{"formula": "CsCl-type TiCo", "case": "silver atom occupying a titanium lattice site (AgTi), substitution level 1/16", "xc": "r2SCAN+rVV10", "density of electronic states g(E) within roughly 0.4 eV on either side of the Fermi level [states/eV per atom]": 0.532, "spin polarization ratio near the Fermi energy [%]": 65.98, "total spin magnetic moment of the cell [Bohr magnetons]": 12.52, "largest local spin magnetic moment μ_spin [Bohr magnetons]": 1.378}
{"formula": "monoclinic CdAs4", "sg": "P2_1/c", "xc": "DFT (PBEsol)", "density of electronic states g(E) within roughly 0.4 eV on either side of the Fermi level [states/eV per atom]": 0.122}
{"formula": "orthorhombic SrPdIn", "sg": "Pnma", "case": "platinum atom occupying a palladium lattice site (PtPd), substitution level 1/8", "xc": "rev-vdW-DF2", "density of electronic states g(E) within roughly 0.4 eV on either side of the Fermi level [states/eV per atom]": 0.529}
{"formula": "hexagonal Hf3Zr3CoAlIn", "sg": "P-6", "xc": "mBEEF", "density of electronic states g(E) within roughly 0.4 eV on either side of the Fermi level [states/eV per atom]": 0.968, "ΔE_mix vs. P-62m Hf3Zr3CoIn2 and P-62m Hf3Zr3CoAl2 [meV per atom]": -0.003}
{"formula": "orthorhombic Sc4Ga3Si", "sg": "Pmm2", "case": "germanium atom occupying a silicon lattice site (GeSi), substitution level 1/4", "xc": "hybrid DFT (HSE06)", "density of electronic states g(E) within roughly 0.4 eV on either side of the Fermi level [states/eV per atom]": 0.546}
{"formula": "Mg3La4", "sg": "Cmmm", "case": "Cd substituting for Mg, 1 in 12", "xc": "DFT (PBEsol)", "density of electronic states g(E) within roughly 0.4 eV on either side of the Fermi level [states/eV per atom]": 1.372}
{"formula": "monoclinic Nb2W5Mo5", "sg": "C2/m", "case": "rhenium atom occupying a tungsten lattice site (ReW) (next to 3 Mo, 2 Nb and 3 W), doped with 20% rhenium", "xc": "rev-vdW-DF2", "density of electronic states g(E) within roughly 0.4 eV on either side of the Fermi level [states/eV per atom]": 0.534}
{"formula": "hexagonal CaCu2Al", "sg": "P6_3/mmc", "case": "neutral copper-on-aluminum antisite defect (CuAl), simulation box of 32 atoms", "xc": "DFT (PBEsol)", "density of electronic states g(E) within roughly 0.4 eV on either side of the Fermi level [states/eV per atom]": 0.457}
{"formula": "orthorhombic Y5Co2Pt", "sg": "Fmmm", "xc": "DFT-LDA", "density of electronic states g(E) within roughly 0.4 eV on either side of the Fermi level [states/eV per atom]": 0.954}
{"formula": "hexagonal Ti4InBiN2", "sg": "P-6m2", "case": "oxygen atom occupying a nitrogen lattice site (ON), substitution level 1/8", "xc": "hybrid DFT (HSE06)", "density of electronic states g(E) within roughly 0.4 eV on either side of the Fermi level [states/eV per atom]": 0.443}
{"formula": "tetragonal AuCuIn", "sg": "I4mm", "case": "tin atom occupying an indium lattice site (SnIn), doped with 20% tin", "xc": "DFT (PBEsol)", "density of electronic states g(E) within roughly 0.4 eV on either side of the Fermi level [states/eV per atom]": 0.294}
{"formula": "tetragonal Mg4Sc5Au", "sg": "P4/mmm", "case": "silver atom occupying a magnesium lattice site (AgMg) (8-fold site), substitution level 1/16", "xc": "DFT (PBEsol)", "density of electronic states g(E) within roughly 0.4 eV on either side of the Fermi level [states/eV per atom]": 1.040}
{"formula": "monoclinic Zr2SeTe2S", "sg": "Cm", "xc": "vdW-DF-cx", "density of electronic states g(E) within roughly 0.4 eV on either side of the Fermi level [states/eV per atom]": 0.201}
{"formula": "trigonal Mo2Zn9Al3", "sg": "P-3m1", "case": "neutral zinc vacancy (VZn) (next to 2 Mo and 8 Zn), simulation box of 42 atoms", "xc": "hybrid DFT (HSE06)", "density of electronic states g(E) within roughly 0.4 eV on either side of the Fermi level [states/eV per atom]": 0.182}
{"formula": "SrZn3Ga2", "sg": "P6/mmm", "case": "neutral Sr vacancy, 36-atom cell", "xc": "hybrid DFT (HSE06)", "density of electronic states g(E) within roughly 0.4 eV on either side of the Fermi level [states/eV per atom]": 0.279}
{"formula": "orthorhombic CeAu2Ge2", "sg": "Fmmm", "xc": "DFT (r2SCAN)", "density of electronic states g(E) within roughly 0.4 eV on either side of the Fermi level [states/eV per atom]": 0.787, "spin polarization ratio near the Fermi energy [%]": 63.85, "largest local spin magnetic moment μ_spin [Bohr magnetons]": 1.052, "lab value": "CeAu2Ge2 (ThCr2Si2-type tetragonal, I4/mmm): ordered moment 1.88 μB (powder, for Ce, 1.5 K, neutron diffraction)"}
{"formula": "rhombohedral HfZrGe2", "sg": "R-3m", "xc": "DFT (PBEsol)", "density of electronic states g(E) within roughly 0.4 eV on either side of the Fermi level [states/eV per atom]": 0.280}
{"formula": "tetragonal Cu9Zn2Ge", "sg": "P4/mmm", "case": "neutral zinc-on-germanium antisite defect (ZnGe), simulation box of 48 atoms", "xc": "hybrid DFT (HSE06)", "density of electronic states g(E) within roughly 0.4 eV on either side of the Fermi level [states/eV per atom]": 0.227}
{"formula": "rhombohedral Ta5Ti2C7", "sg": "R-3m", "case": "silicon atom occupying a carbon lattice site (SiC) (site 1 of 4), doped with 14.3% silicon", "xc": "HSEsol", "density of electronic states g(E) within roughly 0.4 eV on either side of the Fermi level [states/eV per atom]": 0.279}
{"formula": "rhombohedral Hf4VC5", "sg": "R-3m", "case": "neutral vanadium-on-hafnium antisite defect (site 2 of 2), simulation box of 30 atoms", "xc": "DFT (r2SCAN)", "density of electronic states g(E) within roughly 0.4 eV on either side of the Fermi level [states/eV per atom]": 0.266}
{"formula": "tetragonal Pd4Zn2SnGe", "sg": "P4/mmm", "case": "neutral palladium vacancy (VPd), simulation box of 32 atoms", "xc": "vdW-DF2", "density of electronic states g(E) within roughly 0.4 eV on either side of the Fermi level [states/eV per atom]": 0.362}
{"formula": "monoclinic ZrNbVGe6", "sg": "P2", "xc": "DFT (PBEsol)", "density of electronic states g(E) within roughly 0.4 eV on either side of the Fermi level [states/eV per atom]": 0.354, "ΔE_mix vs. C222 Zr2VGe6 and C222 Nb2VGe6 [meV per atom]": -4.331}
{"formula": "LaScAl2", "sg": "Fm-3m", "xc": "hybrid DFT (HSE06)", "density of electronic states g(E) within roughly 0.4 eV on either side of the Fermi level [states/eV per atom]": 0.339}
{"formula": "hexagonal niobium(III) nitride", "sg": "P-62m", "case": "molybdenum atom occupying a niobium lattice site (MoNb) (3-fold site), substitution level 1/18", "xc": "r2SCAN+SOC", "density of electronic states g(E) within roughly 0.4 eV on either side of the Fermi level [states/eV per atom]": 0.195}